As measured, unstrained MnPd (Pm-3m) has a volume of 15.63 Å³/atom (diffraction). Calculations on B2 MnPd (-1.2% biaxial strain in the (001) plane) with WC (remark: not the ground state) yield a V/N of 15 Å³ per atom.
Calculations on hexagonal K4Na2PBi (space group P-6m2, hexagonal) with GGA-PBEsol yield a V/N of 34 Å³ per atom.